compound; symmetry; system; functional; remark; volume [Å³ per atom]; measured
V2Pb; #139; -; DFT-PBEsol; -; 16; -
KFeO6Br; #149; at 5 GPa; SCAN+rVV10; -; 12; -
TiCo2Ga; Fm-3m; -; GAM; -; 12; volume 12.50 Å³/atom (diffraction)
CsSbN2; #227; at 4 GPa; MACE-MPA-0 (machine-learned potential); -; 22; -
NbNiSi3; #65; -; SevenNet-l3i5 (machine-learned potential); -; 14; -
TiV3S2Se4Te2; #156; -; rev-vdW-DF2; -; 21; -
Sb; #123; -; DFT (LDA); -; 28; Sb (R-3m): volume 30.21 Å³/atom (299 K, diffraction)
PbO2; #62; uniaxial strain ∥ [010]: +1%; DFT-PBEsol; -; 13; unstrained PbO2 (P42/mnm): volume 13.88 Å³/atom (diffraction)
FeNi5As; P4/mmm; at 7.5 GPa; DFT (LDA); -; 11; -
Cu7Co; #139; -; DFT-PBEsol; -; 11; -
Ag2HgGeSe4; #31; -; N12; -; 26; -
C6H8Cl6Cu2N4; #2; -1.6% biaxial strain parallel to (001); r2SCAN+D3(BJ); not the ground state; 12; unstrained C6H8Cl6Cu2N4 (P-1): volume 13.16 Å³/atom (293 K, diffraction)